Calculated properties

* LiInSe2 (Pna21): r2SCAN+rVV10 bulk modulus K 35 GPa
* Ni5(TeO3)4Cl2 (C2/c): r2SCAN+U+rVV10 bulk modulus K 49 GPa
* Ni3Cu7 (R-3m): r2SCAN+rVV10 bulk modulus K 187 GPa
* Ruddlesden-Popper Sr2ZrO4 (I4/mmm): r2SCAN bulk modulus K 129 GPa
* Co2InY6 (Immm): r2SCAN bulk modulus K 54 GPa
* Co3S4 (Fd-3m): r2SCAN bulk modulus K 107 GPa
* Na2CrO4 (Cmcm): r2SCAN bulk modulus K 45 GPa
* FeMnZr (Amm2): r2SCAN bulk modulus K 107 GPa
* Pd13Ga5 (C2/m): r2SCAN bulk modulus K 169 GPa
* Ag8Sn3 (C2/m): r2SCAN bulk modulus K 85 GPa
* orthorhombic gadolinium disilicate (Pnma): r2SCAN bulk modulus K 117 GPa
* Lu3Al5O12 garnet: r2SCAN bulk modulus K 194 GPa; vs lab value: bulk modulus = 189 GPa (single crystal, from single-crystal elastic constants)
* Co2Lu3Si3 (Cmcm): r2SCAN bulk modulus K 116 GPa
* Ba2Nb4O18Ti3 (P2_1/c): r2SCAN+U bulk modulus K 108 GPa
* BiHoS3 (Pnma): r2SCAN+rVV10 bulk modulus K 62 GPa
* Ti4Ge3Si (P21/m): PBEsol bulk modulus K 143 GPa